First-principles data

[PET-MAD-S 1.6 (machine-learned potential)] ZrWN2 [P-6]: elastic stiffness c44 = 170.4 GPa, polycrystalline Poisson's ratio ν (Hill average) = 0.273
[DFT-r2SCAN] ordered Sn0.25Si0.75O2 [Cmmm], neutral O self-interstitial, 24-atom cell: greatest distance moved by any host atom = 0.697 Å
[DFT-PBEsol] spinel cadmium chromium selenide: largest single-site spin moment (m_max) = 2.821 μB
[DFT (LDA)] Mg7S6Se [Imm2]: computed width of the largest electronic gap close to E_F = 2.617 eV, computed energy of the lowest unoccupied state relative to the highest occupied state = 2.617 eV
[DFT (LDA)] NbP [I41md], (110) surface, 7.0 Å film: WF = 4.2 eV
[DFT-PBEsol] (11-20) Ga1 In1 N1 Sb1 surface [R3m], 3.9 Å film: valence band maximum below the vacuum level = 5.1 eV
[DFT (LDA)] HfZrSe2Te2 [Pm], sheet, 1 layer (remark: doubtful: the k-mesh, or the interpolation on it, may be too coarse): density of states within about 0.2 eV of the Fermi energy = 0.196 states/eV per atom
[DFT (LDA)] (010) MnP-type palladium monogermanide surface, 3.6 Å film: computed band gap = 0.0 eV
[PBEsol+D3] ordered Mg0.25Cd0.5Zn0.25S [Pm], neutral interstitial Cu, 32-atom cell, from the pure elements (remark: doubtful: it includes the strain energy of another functional's geometry): defect formation enthalpy ΔH_f = 2.5 eV
[DFT (LDA)] (11-20) Cd2 Te3 Zn1 surface [P3m1], 4.6 Å film: computed minimum direct energy gap = 2.123 eV
[PBE+D3(BJ)] Bi2 Se1 Te2 [R-3m]: a-axis length = 4.297 Å, c = 29.75 Å, D_calc = 7.874 g/cm³, average distance from each atom to its closest neighbor = 3.058 Å, average layer-to-layer distance = 9.918 Å [observed: a = 4.281, c = 29.922 Å (powder X-ray diffraction), density = 8.08 g/cm³ (kawazulite, calculated from X-ray cell)]
[DFT (LDA)] MoVS4 [Pmma], sheet, 3 layers: cleavage energy E_cl = 0.4 J/m^2